DFT results

## gamma-palladium chloride
DFT-LDA results
bulk modulus: 37 GPa

## cubic NbRh2 (Fd-3m)
GGA-PBEsol results
bulk modulus: 262 GPa

## HfTiZr4Sn4 (P4/m)
PET-OMat-S (machine-learned potential) results
bulk modulus: 106 GPa

## tetragonal Ba2Au3Se2Te2 (I4/mmm)
PET-OMAD-S (machine-learned potential) results
bulk modulus: 33 GPa

## tetragonal MgTl2Se4 (P-42m)
GGA-PBEsol results
bulk modulus: 29 GPa

## monoclinic ordered YTa0.5Nb0.5O4 (P2)
SevenNet-0 (machine-learned potential) results
bulk modulus: 128 GPa

## monoclinic Pt4Au2Ag3 (C2/m)
EAM (force field) results
bulk modulus: 199 GPa

## δ-molybdenum mononitride (P63mc)
GGA-PBEsol results
bulk modulus: 366 GPa
experiment: bulk modulus = 360 GPa (polycrystal, ultrasonic velocities)

## orthorhombic InGa5Sb3As3 (Pmm2)
SevenNet-0 (machine-learned potential) results
bulk modulus: 44 GPa

## tetragonal Zr2WAl (P4/mmm)
r²SCAN results
bulk modulus: 134 GPa

## tetragonal Pd5Ag2Se (I4mm)
r²SCAN results
bulk modulus: 125 GPa

## monoclinic Li2Sn2Se3 (C2/m)
GGA-PBEsol results
bulk modulus: 25 GPa

## orthorhombic V2Ga (Cmcm)
PET-MAD-S 1.6 (machine-learned potential) results
bulk modulus: 157 GPa

## monoclinic MoRuCo (P21/m)
MACE-MPA-0 (machine-learned potential) results
bulk modulus: 259 GPa

## rhombohedral CsLuO2 (R-3m)
MACE-MPA-0 (machine-learned potential) results
bulk modulus: 89 GPa

## Fe3Ir13 (Amm2)
PET-OMat-S (machine-learned potential) results
bulk modulus: 131 GPa

## Cr2Fe3Ni4 (C2/m)
SevenNet-l3i5 (machine-learned potential) results
bulk modulus: 145 GPa

## hexagonal dihafnium selenide (P63/mmc)
PET-MAD-S 1.6 (machine-learned potential) results
bulk modulus: 103 GPa

## Li3VSSe3 (R3m)
SevenNet-0 (machine-learned potential) results
bulk modulus: 13 GPa

## orthorhombic CoAg2Al2 (Imm2)
PET-OMat-S (machine-learned potential) results
bulk modulus: 98 GPa

## orthorhombic Ni4CuAl3 (Pmmm)
r²SCAN results
bulk modulus: 180 GPa

## orthorhombic ordered CdSe0.125Te0.875 (Pmm2)
PET-OMat-S+D3(BJ) (machine-learned potential) results
bulk modulus: 41 GPa

## weberite-type La3NbO7 (Pnma)
GGA-PBEsol results
bulk modulus: 112 GPa

## monoclinic Sc2TaC2 (C2/c)
HSE results
bulk modulus: 154 GPa